DFT results

rVV10 predicts that ordered W0.5Mo0.5STe (Pm) (remark: doubtful: it includes the strain energy of another functional's geometry) has an enthalpy of formation of -0.4 eV/atom.

DFT (PBE) gives Cu6BrF2I3 (P31m) (remark: doubtful: it includes the strain energy of another functional's geometry) an enthalpy of formation of -0.3 eV/atom.

DFT (PBEsol) gives ordered Ga0.5Al0.5 (R-3m) an enthalpy of formation of 0.0 eV/atom.

MS2 gives a nanosheet of VAsBr (P3m1) (1 layer) (remark: doubtful: it includes the strain energy of another functional's geometry) an enthalpy of formation of -0.3 eV/atom.

MACE-MPA-0+D3(BJ) (machine-learned potential) predicts that ordered InSe0.5S0.5 (P-3m1) has an enthalpy of formation of -0.6 eV/atom.

AM05 predicts that ordered Cd0.6Zn0.4S0.6Se0.4 (R3m) (remark: doubtful: it includes the strain energy of another functional's geometry) has an enthalpy of formation of -0.6 eV/atom.

DFT (PBE) predicts that a nanosheet of ordered W0.5Mo0.5Se2 (Pmmn) (1 layer) (remark: doubtful: it includes the strain energy of another functional's geometry) has an enthalpy of formation of -0.6 eV/atom.

MACE-MPA-0 (machine-learned potential) predicts that SnC3Si12 (P3m1) has an enthalpy of formation of 0.3 eV/atom.

DFT (PBEsol) predicts that alpha-quartz SiO2 (P3221) has an enthalpy of formation of -2.9 eV/atom. Experimentally, it has a formation enthalpy of -910.9 kJ/mol (298 K, Kubaschewski thermochemical tables).

PBE+D3(BJ) predicts that ordered Hf0.5Zr0.5SeTe (Pm) has an enthalpy of formation of -1.1 eV/atom.

DFT (PBE) gives KCoNiIn9 (P-6m2) an enthalpy of formation of -0.1 eV/atom.

PET-OMat-S (machine-learned potential) predicts that PdNiGe2 (P21/m) has an enthalpy of formation of -0.4 eV/atom.